{"compound": "Sb4TeSe2", "space_group": "No. 166", "method": "r²SCAN+D4", "volume [Å³ per atom]": 29.7}
{"compound": "NaLaGe", "space_group": "No. 62", "method": "r²SCAN", "volume [Å³ per atom]": 27.2}
{"compound": "Li2NiAl2O5", "space_group": "Cm", "method": "r²SCAN", "volume [Å³ per atom]": 8.1}
{"compound": "Tl2Te3", "space_group": "No. 15", "method": "r²SCAN+rVV10", "volume [Å³ per atom]": 33.4, "expt.": "Tl2Te3 (Cc): volume = 32.91 Å³/atom (diffraction)"}
{"compound": "K2CaSn", "space_group": "No. 225", "method": "r²SCAN+rVV10", "volume [Å³ per atom]": 36.5}
{"compound": "monoclinic MnV2O6", "method": "r²SCAN+rVV10", "volume [Å³ per atom]": 10.9, "expt.": "volume = 11.39 Å³/atom (diffraction)"}
{"compound": "LiMnO2", "space_group": "No. 14", "method": "r²SCAN+U+rVV10", "volume [Å³ per atom]": 9.1, "expt.": "LiMnO2 (Pmmn): volume = 9.23 Å³/atom (diffraction)"}
{"compound": "AgCuF6", "space_group": "No. 149", "method": "r²SCAN", "volume [Å³ per atom]": 11.8}
{"compound": "Co8Pt", "space_group": "No. 162", "method": "r²SCAN", "volume [Å³ per atom]": 11.4}
{"compound": "Rb2CrTiCl6", "space_group": "C2", "method": "r²SCAN+U+rVV10", "volume [Å³ per atom]": 26.1}
{"compound": "PrAlSi", "space_group": "No. 109", "method": "r²SCAN", "volume [Å³ per atom]": 22.1}
{"compound": "(PI3)(NH3)", "space_group": "No. 8", "method": "r²SCAN+D4", "volume [Å³ per atom]": 24.9}
{"compound": "Fr4BaU3O12", "space_group": "Im-3", "method": "r²SCAN", "volume [Å³ per atom]": 19.1}
{"compound": "La2FeIrO6", "space_group": "No. 14", "method": "r²SCAN", "volume [Å³ per atom]": 12.4}
{"compound": "WReB", "space_group": "No. 46", "method": "r²SCAN", "volume [Å³ per atom]": 11.9}
{"compound": "Rb3TiS3Br", "space_group": "No. 173", "method": "r²SCAN+rVV10", "volume [Å³ per atom]": 30.9}
{"compound": "Pt8Si3", "space_group": "No. 65", "method": "r²SCAN", "volume [Å³ per atom]": 15.4}
{"compound": "Rb2HgSiS4", "space_group": "No. 121", "method": "r²SCAN", "volume [Å³ per atom]": 26.7}
{"compound": "clinopyroxene CaMnSi2O6", "method": "r²SCAN+U", "volume [Å³ per atom]": 11.6, "expt.": "volume = 11.65 Å³/atom (diffraction)"}
{"compound": "Sr3W2O9", "space_group": "No. 166", "method": "r²SCAN", "volume [Å³ per atom]": 12.8}
{"compound": "U4Os7Si6", "space_group": "No. 229", "method": "r²SCAN", "volume [Å³ per atom]": 16.4}
{"compound": "ScBeSi3", "space_group": "No. 65", "method": "GGA-PBE", "volume [Å³ per atom]": 15.2}
{"compound": "Cu3MgMn4O12", "space_group": "No. 204", "method": "GGA-PBE", "volume [Å³ per atom]": 9.3}
{"compound": "Cs2CuH3", "space_group": "No. 194", "method": "HSEsol", "volume [Å³ per atom]": 24.1}